Simulation summary

Within DFT (PBEsol), PtIn2 (space group Fm-3m) is found to have a lattice constant a of 6.374 Å, a density of 10.89 g/cm³ and a mean distance to the nearest neighbour of 2.760 Å. When PtIn2 (Fm-3m) is measured, a = 6.36 Å (CaF2 type) and the density is 10.94 g/cm³ (damiaoite, given as specific gravity). TlMgBi (space group P4/nmm) was studied in SevenNet-0 (machine-learned potential) (remark: doubtful: it relaxed to a cell whose proportions differ from the given one's by over 8%; without LO-TO splitting), where its highest zone-center phonon equals 175 cm-1. Within DFT (PBE), hexagonal close-packed Lu (external pressure of 1.5 GPa) is found to have a volume of 28.2 Å³/atom. As measured, Lu (P63/mmc) at ambient pressure has a volume of 29.50 Å³/atom (diffraction). B3 AlSb was studied in DFT (PBEsol), where its volume equals 29.3 Å³/atom. Experiment gives it a volume of 28.86 Å³/atom (diffraction).